Simulation summary

Calculations on Ge_Si in α-quartz silica (P3221, No. 154) (1 in 9) with GGA-PBE yield a lattice constant a of 5.030 Å, a lattice constant c of 5.530 Å, a mean distance from the doped site to its 4 nearest neighbours of 1.747 Å and a change in volume per atom of 0.498 %. Calculations on zinc-blende aluminum phosphide with GGA-PBE yield a theoretical band gap of 1.63 eV. Experiment gives it a band gap of 2.4 eV (cubic, 298 K). Calculations on Ce_Ca in rhombohedral B3C3Ca (R3m, No. 160) (1 in 4) with r²SCAN yield a density of states within about 0.4 eV of the Fermi level of 0.280 states/eV per atom. With HSE, we obtain for the (110) chalcopyrite silver gallium selenide surface (I-42d, No. 122) (8.4 Å film) a theoretical band gap of 2.38 eV. In the lab, bulk AgGaSe2 (I-42d) shows a band gap of 1.83 eV (direct). Calculations on the (100) tetragonal HfNi2Si2 surface (I4/mmm, No. 139) (7.4 Å film) with WC yield a density of states within about 0.2 eV of the Fermi level of 0.819 states/eV per atom. Calculations on monoclinic GaIn5Se3Te3 (Cm, No. 8) with PBE0@PBE yield a theoretical smallest direct gap of 1.623 eV. With r²SCAN, we obtain for the (110) orthorhombic CoGeNiSi surface (Pmm2, No. 25) (6.7 Å film) (remark: doubtful: the cell's symmetry or starting geometry may have kept it from a lower structure) a mean distance to the nearest neighbour of 2.322 Å, a distance between the film's outermost nuclei of 4.686 Å and a shortest distance between two atoms of 2.284 Å. Calculations on a sheet of CuSnO2 (P4mm) (1 layer) with GGA-PBEsol (remark: doubtful: it includes the strain energy of another functional's geometry) yield a formation energy of -0.79 eV/atom. With GGA-PBEsol, we obtain for the (110) B3 aluminum antimonide surface (6.5 Å film) a surface energy of 0.66 J/m2. With PET-OMat-S (machine-learned potential), we obtain for the (11-20) rhombohedral C2SiW surface (R3m, No. 160) (9.3 Å film) a surface energy of 1.93 J/m2. Calculations on rhombohedral ordered CdSe0.2Te0.8 (R3m, No. 160) with GGA-PBE yield a volume of 34.9 Å³/atom. Calculations on Al_Ge (site 2 of 5) in tetragonal ordered Ge0.9Si0.1 (I-4m2, No. 119) (1 in 27) with GGA-PBEsol yield a substitution energy of 0.44 eV. With GGA-PBEsol, we obtain for As_Ge in hexagonal ordered TiSi0.5Ge0.5 (P-6m2, No. 187) (25% As) a lattice constant a of 3.499 Å, a lattice constant c of 6.391 Å, a mean distance from the doped site to its 6 nearest neighbours of 2.577 Å and a change in volume per atom of -0.002 %. Calculations on a sheet of 1T-SnSe2 (P-3m1) (4 layers) with r2SCAN+rVV10 yield an ionization potential of 6.19 eV. Calculations on rhombohedral C2ScTa (R-3m, No. 166) with GGA-PBE yield a lattice constant a of 3.201 Å and a lattice constant c of 15.93 Å. Calculations on a neutral Mg vacancy (site 2 of 2) in Mg2CdZnO4 (Pm) (under +0.8% of biaxial strain in the (001) plane (on the ordered crystal's own axes), 32-atom cell) with DFT-LDA yield a net spin moment of the cell of 1.954 μB and a largest spin moment on one atom of 0.335 μB. Calculations on the (010) orthorhombic ordered Sn0.5Ge0.5O2 surface (Pmn21, No. 31) (9.3 Å film) with GGA-PBE yield an ionization potential of 8.05 eV. Calculations on the (100) orthorhombic O4TeZn surface (Pnma, No. 62) (9.7 Å film) with GGA-PBE yield a mean distance to the nearest neighbour of 1.907 Å, a distance between the film's outermost nuclei of 8.378 Å and a shortest distance between two atoms of 1.857 Å. With GGA-PBEsol, we obtain for a (010)-oriented surface of orthorhombic TiSi (titanium monosilicide) (Cmmm, No. 65) (16.5 Å film) a mean distance to the nearest neighbour of 2.616 Å, a distance between the film's outermost nuclei of 14.47 Å and a shortest distance between two atoms of 2.615 Å. With r²SCAN, we obtain for In2PAs (P1) a volume of 27.1 Å³/atom. Calculations on an isolated sheet of monoclinic PtS2Se4Sn2 (Cm, No. 8) (1 layer) with GGA-PBE (remark: doubtful: it includes the strain energy of another functional's geometry) yield a formation energy of -0.35 eV/atom. Calculations on the (110) surface of Mo (Im-3m) (20.1 Å film) with GGA-PBE yield a work function of 4.54 eV. As measured, the (110) surface of Mo (Im-3m) has a work function of 4.95 eV ((110) face). Calculations on C_N in rhombohedral Sr2NCl (strontium nitride chloride) (R-3m, No. 166) (under +1% of biaxial strain in the (0001) plane, 1 in 7) with GGA-PBEsol yield a lattice constant a of 3.892 Å, a lattice constant c of 20.83 Å, a mean distance from the doped site to its 6 nearest neighbours of 2.679 Å and a change in volume per atom of 0.332 %. With GGA-PBEsol, we obtain for the (110) surface of FeCoB (Fmmm) (3.5 Å film) a work function of 4.49 eV.